DFT results

We ran SevenNet-0 (machine-learned potential) on Pb2CdS3 in I4/mmm (+1.5% biaxial strain in the (110) plane) and found that its mean atomic volume is 26.1 Å³/atom.
We ran GFN1-xTB (tight binding) on TiW4Se10 in P-3m1, No. 164 and found that its mean atomic volume is 18.0 Å³/atom.
We ran rigid-ion Morse (force field) on kyanite (Al2SiO5) in P-1 (-3.6% biaxial strain in the (100) plane) and found that its mean atomic volume is 8.7 Å³/atom. In experiments on unstrained Al2SiO5 (P-1), the volume is 9.17 Å³/atom (diffraction).
When ordered SnW0.5Mo0.5Se4 in P3m1, No. 156 is calculated with rev-vdW-DF2, the mean atomic volume is 22.8 Å³/atom.
When CrRu3 in Pm-3m, No. 221 is calculated with BEEF-vdW, the mean atomic volume is 13.5 Å³/atom.
When K4ThO4 in C2/m is calculated with SevenNet-l3i5+D3(BJ) (machine-learned potential), the mean atomic volume is 20.6 Å³/atom.
When ordered Ga0.8Al0.2As0.4Sb0.6 in Imm2, No. 44 (ε_biax = +2% in the (100) plane) is calculated with DFT-PBEsol, the mean atomic volume is 27.0 Å³/atom.
When Gd4SnPTe2 in P2/m, No. 10 is calculated with SevenNet-0 (machine-learned potential), the mean atomic volume is 29.1 Å³/atom.
When Ru9Al in P-6m2, No. 187 (ε_biax = -1.5% in the (11-20) plane) is calculated with GFN1-xTB (tight binding), the mean atomic volume is 13.6 Å³/atom.
We ran DFT-PBEsol on ordered In0.8Ga0.2N in R-3m, No. 166 and found that its mean atomic volume is 11.9 Å³/atom.
We ran DFT-PBEsol on SrMgSi in Pnma (+2% uniaxial strain along [100]) and found that its mean atomic volume is 25.0 Å³/atom.
We ran hybrid DFT (HSE06) on Ta4AlPb in I422, No. 97 and found that its mean atomic volume is 18.6 Å³/atom.
When ordered RbCuS0.5Te0.5 in Amm2, No. 38 is calculated with DFT (LDA), the mean atomic volume is 31.3 Å³/atom.
When SrMg2Hg6 in Immm (+2.4% biaxial strain in the (001) plane) is calculated with DFT-PBEsol, the mean atomic volume is 24.4 Å³/atom.
We ran HISS on Mo3C2 in Cmcm and found that its mean atomic volume is 10.9 Å³/atom.
When PdNiAu6 in I4/mmm is calculated with EAM (force field), the mean atomic volume is 16.0 Å³/atom.
When BaLi4As2 in R-3m, No. 166 is calculated with SCAN+rVV10, the mean atomic volume is 20.3 Å³/atom.
When Zr5Cu3 in P4/mmm, No. 123 is calculated with EAM (force field), the mean atomic volume is 19.0 Å³/atom.
We ran HSE06+D3(BJ) on C14H10Ga2Cl4O4 in P-1, No. 2 and found that its mean atomic volume is 13.3 Å³/atom.
We ran SevenNet-0 (machine-learned potential) on Ga3AlNP3 in Amm2, No. 38 and found that its mean atomic volume is 18.3 Å³/atom.
We ran DFT-PBEsol on Ti2Fe2RhPdAl2 in P-4m2, No. 115 and found that its mean atomic volume is 13.1 Å³/atom.
We ran MACE-MPA-0 (machine-learned potential) on Mn4Rh4Ir3RuSi4 in P-43m, No. 215 and found that its mean atomic volume is 13.4 Å³/atom.
When Pb5MgSe6 in C2/m, No. 12 is calculated with hybrid DFT (HSE06), the mean atomic volume is 27.9 Å³/atom.
When rock-salt AgCl in Fm-3m, No. 225 is calculated with SevenNet-0 (machine-learned potential), the mean atomic volume is 22.2 Å³/atom. As measured, it has a volume of 21.33 Å³/atom (diffraction).
We ran DFT (r2SCAN) on Li3In2 in R-3m, No. 166 (ε_biax = -1% in the (0001) plane) and found that its mean atomic volume is 18.5 Å³/atom. When unstrained Li3In2 (R-3m) is measured, the volume is 19.18 Å³/atom (diffraction).
We ran DFT (LDA) on simple cubic As and found that its mean atomic volume is 19.3 Å³/atom. In the lab, As (R-3m) shows a volume of 21.53 Å³/atom (diffraction).
When SnSSe in Pccm, No. 49 is calculated with r²SCAN+D3(BJ), the mean atomic volume is 31.1 Å³/atom.
When LiPAsN in I212121, No. 24 is calculated with DFT-PBEsol, the mean atomic volume is 14.2 Å³/atom.
We ran DFT (r2SCAN) on ZrPd2Cu in I4/mmm, No. 139 (ε_biax = -3% in the (110) plane) and found that its mean atomic volume is 15.0 Å³/atom.
We ran DFT-PBEsol on UReB4 in Cmmm, No. 65 and found that its mean atomic volume is 10.0 Å³/atom.
We ran DFT-PBEsol on RhCo6Al in P-6m2, No. 187 and found that its mean atomic volume is 11.1 Å³/atom.
When Zr4N2O5 in I4cm is calculated with DFT-PBEsol, the mean atomic volume is 11.8 Å³/atom.